First-principles data

PET-OMat-S+D3(BJ) (machine-learned potential) predicts that monoclinic magnesium silver indium selenide MgAgInSe3 (space group Cm) has a Voigt–Reuss–Hill shear modulus of 11.42 GPa, a VRH Young's modulus of 31.83 GPa, a VRH Poisson's ratio of 0.393, a polycrystalline P-wave velocity of 3.622 km s⁻¹, a polycrystalline transverse sound velocity of 1.521 km s⁻¹ and a ΘD (elastic) of 170.5 K.
PET-MAD-S 1.6 (machine-learned potential) gives rhombohedral Cs4Na4Tl4Bi3Sb (space group R3m) a Voigt–Reuss–Hill shear modulus of 7.15 GPa, a VRH Young's modulus of 18.28 GPa, a stiffness matrix element C11 of 27.93 GPa, a stiffness matrix element C12 of 16.24 GPa, a stiffness matrix element C13 of 5.35 GPa and a stiffness matrix element C33 of 20.03 GPa.
SevenNet-l3i5 (machine-learned potential) gives tetragonal intermetallic FeGaAl (space group I4mm) a Voigt–Reuss–Hill shear modulus of 56.98 GPa, a VRH Young's modulus of 150.7 GPa, a stiffness matrix element C11 of 154.7 GPa, a stiffness matrix element C12 of 113.6 GPa, a stiffness matrix element C13 of 126.5 GPa and a stiffness matrix element C33 of 299.6 GPa.
PET-MAD-S 1.6 (machine-learned potential) gives monoclinic Zn2Cu2Sn3SiP8 (space group C2) a Voigt–Reuss–Hill shear modulus of 33.86 GPa, a VRH Young's modulus of 88.02 GPa, an ω_max(Γ) of the simulation cell of 411.8 1/cm, an excess enthalpy over a mechanical mixture of C2 Zn4Sn3SiP8 and C2 Cu4Sn3SiP8 of 7.987 meV per atom, a VRH Poisson's ratio of 0.300 and a polycrystalline P-wave velocity of 5.183 km s⁻¹.
MACE-MPA-0 (machine-learned potential) predicts that rhombohedral intermetallic W2PtAl3 (space group R-3m) has a Voigt–Reuss–Hill shear modulus of 62.63 GPa, a VRH Young's modulus of 174.6 GPa, a stiffness matrix element C11 of 346.3 GPa, a stiffness matrix element C12 of 259.3 GPa, a stiffness matrix element C13 of 216.3 GPa and a stiffness matrix element C33 of 400.4 GPa.
PET-OMat-S (machine-learned potential) gives BaAu2ZnIn (space group I-4m2) a Voigt–Reuss–Hill shear modulus of 14.59 GPa, a VRH Young's modulus of 40.04 GPa, a stiffness matrix element C11 of 65.65 GPa, a stiffness matrix element C12 of 43.93 GPa, a stiffness matrix element C13 of 43.05 GPa and a stiffness matrix element C33 of 80.52 GPa.
PET-OMat-S (machine-learned potential) gives rhombohedral intermetallic Sr3CaPt2Pd (space group R3m) a Voigt–Reuss–Hill shear modulus of 18.43 GPa, a VRH Young's modulus of 48.20 GPa, an ω_max(Γ) of the simulation cell of 173.8 1/cm, an excess enthalpy over a mechanical mixture of R-3m Ca4Pt2Pd and R-3m Sr4Pt2Pd of 15.24 meV per atom, a VRH Poisson's ratio of 0.307 and a polycrystalline P-wave velocity of 3.127 km s⁻¹.
PET-MAD-S 1.6 (machine-learned potential) gives monoclinic magnesium mercury selenide MgHg2Se3 (space group Cm) a Voigt–Reuss–Hill shear modulus of 13.93 GPa, a VRH Young's modulus of 37.99 GPa, an ω_max(Γ) of the simulation cell of 274.6 1/cm, a VRH Poisson's ratio of 0.363, a polycrystalline P-wave velocity of 3.184 km s⁻¹ and a polycrystalline transverse sound velocity of 1.474 km s⁻¹.
MACE-MPA-0 (machine-learned potential) gives tetragonal intermetallic IrNiSn4 (space group P4/mmm) a Voigt–Reuss–Hill shear modulus of 27.51 GPa, a VRH Young's modulus of 74.79 GPa, a stiffness matrix element C11 of 121.8 GPa, a stiffness matrix element C12 of 79.08 GPa, a stiffness matrix element C13 of 63.95 GPa and a stiffness matrix element C33 of 140.8 GPa.
PET-OMat-S (machine-learned potential) gives hexagonal intermetallic Sc6Ni3PtCu6 (space group P-6) a Voigt–Reuss–Hill shear modulus of 33.16 GPa, a VRH Young's modulus of 89.43 GPa, an ω_max(Γ) of the simulation cell of 267.2 1/cm, an excess enthalpy over a mechanical mixture of P-62m Sc3Ni2Cu3 and P-62m Sc3Pt2Cu3 of 5.147 meV per atom, a VRH Poisson's ratio of 0.349 and a polycrystalline P-wave velocity of 4.663 km s⁻¹.
CHGNet 0.3.0 (machine-learned potential) gives monoclinic VSi2O6 (space group C2/c) a Voigt–Reuss–Hill shear modulus of 27.88 GPa, a VRH Young's modulus of 74.23 GPa, a VRH Poisson's ratio of 0.331, a polycrystalline P-wave velocity of 5.885 km s⁻¹, a polycrystalline transverse sound velocity of 2.955 km s⁻¹ and a ΘD (elastic) of 434.2 K.
SevenNet-0 (machine-learned potential) gives hexagonal intermetallic V2FePt6 (space group P-62m) (remark: not the ground state) a Voigt–Reuss–Hill shear modulus of 43.92 GPa, a VRH Young's modulus of 123.6 GPa, a stiffness matrix element C11 of 302.6 GPa, a stiffness matrix element C12 of 196.9 GPa, a stiffness matrix element C13 of 164.7 GPa and a stiffness matrix element C33 of 342.9 GPa.
PET-OMat-S (machine-learned potential) gives orthorhombic intermetallic Pt5In2Ga (space group Pbam) a Voigt–Reuss–Hill shear modulus of 46.12 GPa, a VRH Young's modulus of 126.7 GPa, an ω_max(Γ) of the simulation cell of 199.4 1/cm, an excess enthalpy over a mechanical mixture of Pbam Pt5Ga3 and Pbam Pt5In3 of -5.682 meV per atom, a VRH Poisson's ratio of 0.374 and a polycrystalline P-wave velocity of 3.798 km s⁻¹.
r2SCAN meta-GGA gives orthorhombic barium aluminum oxide BaAl2O4 (space group Ama2) a Voigt–Reuss–Hill shear modulus of 43.14 GPa, a VRH Young's modulus of 111.9 GPa, a VRH Poisson's ratio of 0.296, a polycrystalline P-wave velocity of 6.045 km s⁻¹, a polycrystalline transverse sound velocity of 3.251 km s⁻¹ and a ΘD (elastic) of 439.8 K. In experiments on BaAl2O4 (P63), the Debye temperature is 428 K (polycrystal, calorimetric, relaxation calorimetry).
SevenNet-l3i5 (machine-learned potential) predicts that L12 Fe3Ga (space group Pm-3m) has a Voigt–Reuss–Hill shear modulus of 54.43 GPa, a VRH Young's modulus of 148.2 GPa, a stiffness matrix element C11 of 221.1 GPa, a stiffness matrix element C12 of 155.9 GPa, a stiffness matrix element C44 of 76.79 GPa and a VRH Poisson's ratio of 0.361.
r2SCAN meta-GGA gives roquesite (CuInS2) a Voigt–Reuss–Hill shear modulus of 27.24 GPa, a VRH Young's modulus of 72.75 GPa, a stiffness matrix element C11 of 94.20 GPa, a stiffness matrix element C12 of 62.32 GPa, a stiffness matrix element C13 of 63.34 GPa and a stiffness matrix element C33 of 96.04 GPa.